Simulation summary

Compound & Symmetry & Case & Functional & Remark & Result & observed \\
\hline
ZrVSnSe6 & Cm & sheet, 2 layers & DFT (LDA) & - & calculated band gap 0.0 eV & - \\
BaAl4O7 & C2/c & - & MACE-MPA-0 (machine-learned potential) & - & formation energy -3.2 eV/atom & - \\
monoclinic CsAg3Se2 & C2/m, No. 12 & - & hybrid DFT (HSE06) & - & shortest distance between two atoms 2.615 Å & - \\
tetragonal CrCoPt2 & P4/mmm, No. 123 & - & DFT (r2SCAN) & doubtful: the cell isn't fully relaxed & elastic constant C13 160.3 GPa; elastic constant C33 304.4 GPa; elastic constant C44 125.1 GPa; largest spin moment on one atom 3.122 μB; Poisson's ratio (Hill average) 0.346; longitudinal speed of sound in a polycrystal 4.020 km/s & - \\
CaCdNb4O12 & C2/m & - & DFT (r2SCAN) & - & mean electron effective mass 1.40 m_e & - \\
B1 CdO & - & Te_{Cd} defect, 6.25% Te & OFR2 & - & density of states within about 0.4 eV of the Fermi level 0.070 states/eV per atom & - \\
tetragonal VGeO4 & I41md, No. 109 & - & mBEEF & - & net magnetic moment 0.2 μB/atom & - \\
monoclinic Ga2Al3N5 & C2/m, No. 12 & (1 0 0) face, 9.8 Å film & hybrid DFT (HSE06) & - & calculated smallest direct gap 3.518 eV & Ga2Al3N5 (alloy, P63mc): band gap = 5.0 eV (film, 10 K, band-edge photoluminescence peak) \\
MgCdZn3Te5 & Imm2 & - & MS0 & doubtful: it includes the strain energy of another functional's geometry & formation energy -0.5 eV/atom & - \\
tetragonal MgZrZn2 & P4/mmm, No. 123 & (1 1 0) face, 10.9 Å film & DFT (PBEsol) & - & calculated band gap 0.0 eV & - \\
triclinic Zr3TiN4 & P-1, No. 2 & O_{N} defect (next to 1 Ti and 5 Zr), 1 in 16 & DFT (r2SCAN) & - & substitution energy -1.6 eV & - \\
orthorhombic YNiGe2 & Cmcm, No. 63 & (0 0 1) face, 8.3 Å film & DFT (LDA) & - & density of states within about 0.2 eV of the Fermi level 0.489 states/eV per atom & - \\
Hf2Cr3Si & P63/mmc & Y substituting for Hf, 8.33% Y & r2SCAN+SOC & - & density of states within about 0.4 eV of the Fermi level 0.896 states/eV per atom & - \\
triclinic Hf2TiPd4As4 & P1, No. 1 & Lu_{Hf} defect (15-fold site), 1 in 6 & hybrid DFT (HSE06) & doubtful: it includes the strain energy of another functional's geometry & substitution energy -0.3 eV & - \\
tetragonal BeHg3S4 & I-42m, No. 121 & (1 0 0) face, 11.2 Å film & N12 & doubtful: it includes the strain energy of another functional's geometry & surface energy 0.4 J/m2 & - \\
HfTiPd4Al2 & P-6m2 & (11-20) surface, 4.2 Å film & r2SCAN+D3(BJ) & - & work function 4.5 eV & - \\
trigonal Si3C2Sn & P3m1, No. 156 & O_{C} defect (site 2 of 4), 1 in 12 & DFT (r2SCAN) & - & substitution energy -3.0 eV & - \\
tetragonal Cu2CdSnTe4 & I-42m, No. 121 & Ti_{Cd} defect, 1 in 4 & vdW-DF2 & - & calculated gap between filled and empty levels 0.000 eV & - \\
trilayer nickelate La4Ni3O8 & - & Fe_{Ni} defect (site 1 of 2), 1 in 6 & DFT (r2SCAN) & - & lattice constant a 3.977 Å; lattice constant c 26.20 Å; mean distance from the doped site to its 4 nearest neighbours 1.959 Å; change in volume per atom 1.903 % & - \\
Hf3Ta2Ga3 & P-31m & neutral Ga vacancy, 48-atom cell, from the pure elements & DFT (PBEsol) & - & formation energy 3.7 eV & - \\
orthorhombic Ta2Rh5Ni & Pbam, No. 55 & neutral V_{Ni} defect, 32-atom cell & hybrid DFT (HSE06) & - & density of states within about 0.4 eV of the Fermi level 0.460 states/eV per atom & - \\
trigonal Zr2SeTe3 & P-3m1, No. 164 & two-dimensional crystal, 2 layers & r2SCAN+D3(BJ) & - & mean distance to the nearest neighbour 2.814 Å; height between the outermost atoms 10.32 Å; mean spacing of the layers 6.696 Å & - \\
Mg2IrAl3 & P63/mmc & (10-10) surface, 4.5 Å film & r2SCAN+D3(BJ)-ATM & - & density of states within about 0.2 eV of the Fermi level 0.544 states/eV per atom & - \\
Pd5Al3 & Pbam & Cd substituting for Pd (next to 6 Al and 7 Pd), 1 in 20 & r2SCAN+SOC & - & substitution energy 1.8 eV & - \\